First-principles data

ordered Cs0.5K0.5Ca3GeAs (P2/m, No. 10) by r2SCAN => formation energy -0.8 eV per atom
Li3Ru17 (P-6m2, No. 187) by r2SCAN => formation energy 0.0 eV per atom
KMo2O5 (Immm, No. 71) by r2SCANh (remark: the magnetic order is undecided) => net magnetic moment μ 0.1 Bohr magnetons per atom
GaN3Sc4 (P63/mmc, No. 194) by r2SCAN => compression modulus 151 GPa
Cs2NaYI6 (P21/c) by an estimate of Ce³⁺'s light (PBEsol ΔSCF and a learned potential's force constants, scaled to measurement) => estimated Eem (Ce³⁺, 5d→4f) 3.27 eV
Ca3O7Sn2 (Cmc21, No. 36) by G0W0 with spin-orbit coupling => calculated energy gap 5.2 eV
(10-13) Ni2SiTa surface (P63/mmc, No. 194), treated as non-magnetic by PBEsol => work function φ 4.7 eV
Ir16O32Sr5 (Cm, No. 8) by r2SCAN => calculated energy gap 0.0 eV
Al3C (R-3m), (10-14) surface by r2SCAN => work function φ 4.0 eV
CsRe2O6 (Cmmm) by r2SCAN => compression modulus 97 GPa
CdZn2S3 (Cmc21) by HSE06 => formation energy -0.9 eV per atom
TlZnScSe3 (Cmcm) by HSE06 => average volume per atom 26 Å³ per atom
N12Na3Ta8 (P-31m, No. 162) by r2SCAN => average volume per atom 11 Å³ per atom
IrLa2 (C2/m, No. 12), treated as non-magnetic by r2SCAN => average volume per atom 32 Å³ per atom
Ga7Ge9Te8 (R3m) by LDA => shear modulus G 22 GPa, E-modulus 54 GPa
O9Rb2Si4 (P63/m, No. 176) by r2SCAN => hole self-trapping energy 0.66 eV, STH level depth 2.13 eV
ordered GeTe0.4S1.6 (I-4, No. 82) by r2SCAN => shear modulus G 14 GPa, E-modulus 34 GPa
Sc2Pt2SnTe (P-4m2), (112) surface by r2SCAN+rVV10 => E_surf 1.5 J/m2
ordered NaGe0.5Si0.5S2 (Pmn21, No. 31), start: r²SCAN by G0W0 from r2SCAN => smallest direct quasiparticle gap from G0W0 on top of r2SCAN 3.74 eV, energy of the minimum direct gap above Eg in r²SCAN-based G₀W₀ 0.15 eV
Mg6Zn7InTe7Se7 (R3) by HSEsol => formation energy -0.9 eV per atom
half-Heusler FeTeTi by HSE06 => calculated direct band gap 2.63 eV, calculated band gap with SOC 2.01 eV
Fe2Pt3Al (P21/m) by r2SCAN => average volume per atom 14 Å³ per atom
O28Ru8Sr5 (P-1, No. 2) by r2SCAN => calculated energy gap 0.7 eV
GeTe2 (P-3m1) by r2SCAN+rVV10 => density 6.69 g/cc, decomposition energy (negative if stable) 98 meV/atom, crystal binding energy relative to isolated atoms 2.97 eV per atom, N(EF) 0.50 per eV per atom
GaN4PZn2 (Pm, No. 6) by r2SCAN => net magnetic moment μ 0.0 Bohr magnetons per atom
ZrTc2 (Fd-3m) by r2SCAN => average volume per atom 17 Å³ per atom; vs experiment: ZrTc2 (P63/mmc): volume = 17.01 Å³/atom (diffraction)
(112) Rh2SbSc surface (I4/mmm, No. 139) by r2SCAN => work function φ 3.9 eV
(411) tetragonal Ge3Nb5 surface by r2SCAN => E_surf 2.1 J/m2
KNa2O4V (I-42m, No. 121) by r2SCAN => compression modulus 47 GPa
Cu2FeMn4V5 (Pmma, No. 51) by r2SCAN (remark: the magnetic order is undecided) => largest local moment 2.67 Bohr magnetons, magnetization 0.12 T, magnitude of the spin polarisation P at the Fermi energy 13 %
(211) GeZr2 surface (I4/mcm, No. 140) by r2SCAN => E_surf 1.9 J/m2
Mo6N7 (P63mc, No. 186) by r2SCAN => density 8.72 g/cc, decomposition energy (negative if stable) 128 meV/atom, crystal binding energy relative to isolated atoms 5.64 eV per atom, N(EF) 0.37 per eV per atom